{"formula": "MnCoSb2", "sg": "Pmma", "xc": "r2SCAN", "Co–Sb nearest-neighbor distance [angstrom]": 2.58, "Mn–Mn nearest-neighbor distance [angstrom]": 2.69}
{"formula": "K₃BiP₂S₈", "sg": "P2₁2₁2₁", "xc": "r2SCAN+rVV10", "average electron effective mass [m0]": 1.60}
{"formula": "C₈H₁₀ClNO₃", "sg": "P1̄", "xc": "r2SCAN+rVV10", "N 2p orbital occupancy per atom": 3.5, "VBM-referenced center of mass of the occupied N 2p partial DOS [eV]": -6.22, "Cl 3p orbital occupancy per atom": 5.7, "VBM-referenced center of mass of the occupied Cl 3p partial DOS [eV]": -0.30}
{"formula": "HfMo₃", "sg": "Immm", "xc": "r2SCAN", "lightness (L*)": 82, "a*": 1, "color parameter b*": 3, "CIELAB chroma": 3}
{"formula": "Y2In2AlSn3", "sg": "Pmmm", "xc": "r2SCAN", "E_f [eV atom⁻¹]": -0.43}
{"formula": "TiNiPd", "sg": "C2/m", "xc": "r2SCAN", "DOS(EF) [per eV per atom]": 0.54}
{"formula": "Na₄P₂S₆", "sg": "C2/m", "xc": "r2SCAN", "slope of Eg versus pressure [meV/GPa]": 93.3, "theoretical band-gap deformation potential dE_g/d ln V [eV]": -2.17, "theoretical volume deformation potential of the minimum direct band gap [eV]": -0.39, "incompressibility K [GPa]": 23.3}
{"formula": "RbTlRe₂O₈", "sg": "P3̄m1", "xc": "r2SCAN + SOC", "valence-band spin splitting [meV]": 0.00, "valence-band spin-splitting coefficient α [eV Å]": 0.00, "spin splitting ΔCB [meV]": 0.00, "spin-splitting coefficient α for conduction electrons [eV Å]": 0.00}
{"formula": "BiPdPtO6", "sg": "P-31c", "xc": "r2SCAN", "wavelength at the reflectance minimum [nm]": 440, "reflectance at the dip [%]": 24}
{"formula": "Hf₃TiCu₂", "sg": "P4mm", "xc": "r2SCAN", "shear modulus G [GPa]": 59.0, "E [GPa]": 153, "lateral contraction ratio ν": 0.30, "density ρ [g/cc]": 11.1, "incompressibility K [GPa]": 127, "universal anisotropy index (5G_V/GR + KV/KR − 6)": 0.27}
{"formula": "La₃AuO", "sg": "Cmcm", "xc": "r2SCAN+rVV10", "La–O nearest-neighbor distance [angstrom]": 2.60, "La–Au nearest-neighbor distance [angstrom]": 3.13}
{"formula": "Mn₂Pd₅Au₅", "sg": "C2/m", "xc": "r2SCAN", "principal EFG component Vzz at the Mn site [×10²¹ V/m²]": -0.51, "asymmetry parameter η of the Mn EFG tensor": 0.46, "unsigned quadrupole coupling constant (QCC) of Mn [MHz]": 4.09, "highest-frequency Mn NQR line [MHz]": 1.18}
{"formula": "Gd2O2Se", "sg": "P-3m1", "xc": "HSE06", "theoretical E_gap [eV]": 3.20, "lab value": "band gap 3.6 eV (powder)"}
{"formula": "CsCl-type CoSi", "xc": "r2SCAN", "DOS(EF) [per eV per atom]": 0.29}
{"formula": "NiWO₄", "sg": "P2/c", "xc": "r2SCAN+U", "shear modulus G [GPa]": 74.6, "E [GPa]": 196, "lateral contraction ratio ν": 0.31, "density ρ [g/cc]": 7.91, "incompressibility K [GPa]": 173, "universal anisotropy index (5G_V/GR + KV/KR − 6)": 0.73, "lab value": "bulk modulus 137 GPa (monoclinic wolframite, powder, high-pressure synchrotron XRD)"}
{"formula": "HfCr₂Al₅", "sg": "I4/mmm", "xc": "r2SCAN", "worst-axis resistivity scaling figure of merit ρ0 × λ [×10⁻¹⁶ Ω m²]": 28.7}
{"formula": "Fr₄CmO₄", "sg": "C2/m", "xc": "r2SCAN+rVV10", "E_f [eV atom⁻¹]": -1.84}
{"formula": "Ra2MgB6O12", "sg": "R-3", "xc": "r2SCAN shifted to the HSE06 gap", "index of refraction at 589 nm for light polarized perpendicular to the c-axis": 1.72, "refractive index along the c axis at 589 nm": 1.63}
{"formula": "CrGeVO6", "sg": "P42nm", "xc": "r2SCAN+U", "shear modulus G [GPa]": 114, "E [GPa]": 294, "lateral contraction ratio ν": 0.29, "density ρ [g/cc]": 5.19, "incompressibility K [GPa]": 227, "universal anisotropy index (5G_V/GR + KV/KR − 6)": 1.7}
{"formula": "damiaoite (PtIn₂)", "xc": "r2SCAN", "average Bader charge of Pt [e]": -1.35, "average Bader charge of In [e]": 0.67}
{"formula": "CsRbNa2S2", "sg": "P4mm", "xc": "HSE06", "theoretical E_gap [eV]": 3.45}
{"formula": "ZrZn3", "sg": "Pmmn", "xc": "r2SCAN", "Zn–Zn nearest-neighbor distance [angstrom]": 2.56, "Zr–Zn nearest-neighbor distance [angstrom]": 2.85}
{"formula": "SrY₃", "sg": "P6̄m2", "xc": "r2SCAN", "Y–Y nearest-neighbor distance [angstrom]": 3.56, "Sr–Sr nearest-neighbor distance [angstrom]": 3.75}
{"formula": "SrCuZn", "sg": "C2/m", "xc": "r2SCAN", "Sr-4d N(EF) per eV per Sr atom": 0.80, "Cu-3d N(EF) per eV per Cu atom": 0.087, "Zn-3d N(EF) per eV per Zn atom": 0.006}
{"formula": "HfPdCuZn", "sg": "F4̄3m", "xc": "r2SCAN", "Zn 3d orbital occupancy per atom": 10, "occupied Zn 3d band center relative to the Fermi level [eV]": -7.26}
{"formula": "BaLaON", "sg": "Pca2₁", "xc": "r2SCAN", "E_f [eV atom⁻¹]": -2.09}
{"formula": "Sc3Pd3Zn2", "sg": "P63/mcm", "xc": "r2SCAN", "σ_abs/V for a small spherical nanoparticle in water at λ = 400–700 nm [μm²/μm³]": 24, "σ_abs/V for a small spherical nanoparticle in water at λ = 700–1350 nm [μm²/μm³]": 4.2}
{"formula": "NaNbO2F2", "sg": "P21/c", "xc": "r2SCAN shifted to the HSE06 gap", "photon energy hν at the 1 per micron onset of direct absorption [eV]": 5.13, "theoretical absorption onset relative to the band gap [eV]": 0.15, "photon energy hν at the 10 per micron onset of direct absorption [eV]": 5.29, "α at 589 nm (direct transitions only) [per μm]": 0.00, "theoretical maximum power conversion efficiency of a 0.5 μm thick solar cell from direct absorption [%]": 0.0}
{"formula": "Tl₂Pb₂TeO₆", "sg": "C2/m", "xc": "r2SCAN", "hole effective mass along the b axis [m0]": 0.59, "valence-band hole effective mass at an angle of 4° to the reciprocal axis a* [m0]": 1.2, "m* of holes at 4° from the c-axis [m0]": 9.9}
{"formula": "Co₄IrS₈", "sg": "C2/m", "xc": "r2SCAN", "Co–S nearest-neighbor distance [angstrom]": 2.19, "Ir–S nearest-neighbor distance [angstrom]": 2.38}
{"formula": "C₁₅H₁₆Cl₄S₂Sn", "sg": "C2/c", "xc": "r2SCAN+rVV10 shifted to the HSE06 gap", "static index of refraction (electronic only)": 1.88, "ε∞": 3.54, "n(589 nm)": 2.00, "Δn (long-wavelength limit)": 0.280, "birefringence Δn at 589 nm": 0.435, "photon energy hν at the 1 per micron onset of direct absorption [eV]": 2.64}
{"formula": "Ba₃MgAg", "sg": "Cmcm", "xc": "r2SCAN", "average Bader charge of Ba [e]": 0.81, "average Bader charge of Mg [e]": -1.00, "average Bader charge of Ag [e]": -1.44}